First-principles data

[DFT-PBE] KSrI3 (space group Pm-3m), at 1.5 GPa: lattice constant a = 6.248 Å, density = 3.454 g/cm³, mean distance to the nearest neighbour = 3.383 Å, mean distance from the Sr site to its 6 nearest neighbours = 3.124 Å
[DFT-r2SCAN] cubic CaZrO3, at 1.5 GPa: volume = 14 Å³ per atom [experiment: CaZrO3 (Pm-3m) at ambient pressure: volume 12.99 Å³/atom (diffraction)]
[MACE-MPA-0 (machine-learned potential)] MgZnO2 (space group Cm), Cm order with 44% unlike pairs: volume = 12 Å³ per atom
[PET-MAD-S 1.6 (machine-learned potential)] Cs2PtH3F3 (space group Fmm2): bulk modulus = 18 GPa
[DFT-PBEsol] InP, +1% uniaxial strain along [111]: lowest optical phonon at the zone centre (negative if imaginary) = 291.6 cm⁻¹
[HSE06@PBE] Ga2SeS (space group P-6m2): computed band gap = 1.8 eV
[DFT-r2SCAN] Al5P3As2 (space group I-4m2), -1.5% biaxial strain in the (110) plane: volume = 21 Å³ per atom
[DFT-r2SCAN] BiPb2TaO6 (space group Pmm2): mean electron effective mass = 0.57 electron masses
[SevenNet-0+D3(BJ) (machine-learned potential)] Ba2ZrTiO6 (space group Fm-3m), -3.6% uniaxial strain along [001], other dimensions held: energy relative to the unstrained cell = 18.47 meV/atom, uniaxial stress, positive in tension = -12.59 GPa
[DFT-PBEsol] In3AsSb2 (space group I-4m2): volume = 32 Å³ per atom
[PBE+D3(BJ)] HfReS3Se (space group P3m1): volume = 20 Å³ per atom
[MACE-MPA-0 (machine-learned potential)] Mg4SnO5 (space group R-3m): volume = 11 Å³ per atom
[PET-OMAD-S (machine-learned potential)] Ge3Si (space group P-6m2): lowest optical phonon at the zone centre (negative if imaginary) = 50.19 cm⁻¹
[optB88-vdW] MoTeSe (space group R3m), +1% biaxial strain in the (0001) plane: volume = 24 Å³ per atom
[GFN1-xTB (tight binding)] Ga2AlP3 (space group Cc): energy relative to the Imm2 order = -0.114 meV/atom
[revPBE] CuZr (space group Cm), +1.5% biaxial strain in the (010) plane: density of states within about 0.2 eV of the Fermi level = 0.997 states/eV per atom
[DFT-HSE06] Ga4TeSe2S (space group P3m1), +1.5% biaxial strain in the (0001) plane: computed smallest direct gap = 1.082 eV
[rigid-ion Morse (force field)] SnSi3O8 (space group C2) (remark: without LO-TO splitting): highest zone-center phonon frequency = 1057 cm⁻¹
[DFT-PBE] Ga5AlN6 (space group Cm), -1.5% biaxial strain in the (001) plane: lattice constant a = 11.63 Å, lattice constant b = 3.155 Å, lattice constant c = 7.683 Å, density = 5.606 g/cm³, mean distance to the nearest neighbour = 1.933 Å, shortest distance from Al to its first shell of neighbours = 1.903 Å
[DFT-r2SCAN] SrPbNd4O8 (space group Amm2) (remark: doubtful: it includes the strain energy of another functional's geometry): formation energy = -3.2 eV per atom
[r²SCAN+D3(BJ)] 3C-AlN: volume = 10 Å³ per atom [experiment: AlN (P63mc): volume 10.43 Å³/atom (diffraction)]
[DFT-PBEsol] InTe, 2D sheet: hole mass (harmonic mean over directions) = 3.665 m_e
[DFT-PBEsol] Nb2AsP (space group Imm2): lattice constant a = 3.355 Å, lattice constant b = 3.402 Å, lattice constant c = 11.44 Å, density = 7.418 g/cm³, mean distance to the nearest neighbour = 2.541 Å, shortest distance from As to its first shell of neighbours = 2.587 Å
[PBE0@PBE] SiGe (space group C2/m), +1.5% biaxial strain in the (100) plane, other dimensions held: computed band gap = 1.5 eV [experiment: Si0.5Ge0.5 (alloy, amorphous): optical gap 1.45 eV (film, hydrogenated a-Si,Ge:H, about 50 at.% Ge, glow discharge, Tauc plot)]